r2SCAN+rVV10 run on loellingite FeAs2(101)/orthorhombic BaTiO3(010) stack, coincidence cell 2 finished: interface separation energy = 0.927 J/m^2, shortest nearest-neighbour distance across the interface = 1.95 Å, interface dipole = 1.33 eV
r2SCAN+rVV10 run on α-B6O(01-12)/cubic ZrO2(110) stack finished: interface separation energy = 2.99 J/m^2, shortest nearest-neighbour distance across the interface = 1.44 Å, interface dipole = 2.10 eV
r2SCAN meta-GGA run on SiB3 (Imma) finished: calculated smallest direct gap = 1.58 eV [measured: band gap 2.0 eV (diffuse reflectance)]
r2SCAN+rVV10 run on P63mc CdS(0001)A on R-3c Ga2O3(0001) finished: interface separation energy = 1.09 J/m^2, shortest nearest-neighbour distance across the interface = 2.32 Å, interface dipole = -0.202 eV
r2SCAN with HSE06 band edges run on Ru deposited on InP(100) (remark: this method failed a lab check: a barrier's change between two contacts on one III–V crystal; this method failed a lab check: a barrier's change between two nitrides or other such compounds on Si or Ge) finished: Ec − EF at the interface = 0.310 eV, EF − Ev at the interface = 1.03 eV [measured: Ru on InP: Schottky barrier for holes 0.57 eV (in air)]
r2SCAN+rVV10 run on cubic NiAl(110)/trigonal Si3N4(10-10) stack finished: shortest nearest-neighbour distance across the interface = 1.83 Å, interface dipole = -0.931 eV
r2SCAN+rVV10 with HSE06 band edges run on rhombohedral CaCO3(10-11) on α-CdP2(110), coincidence cell 2 finished: valence band lineup (CaCO3 measured from CdP2) = -2.99 eV, conduction band lineup (CaCO3 measured from CdP2) = 2.03 eV
derived from HSE06 and from an estimate of the branch point (r2SCAN+rVV10) run on chalcopyrite cadmium tin phosphide (I-42d) finished: shifted CNL position E_CNL − EV = 0.476 eV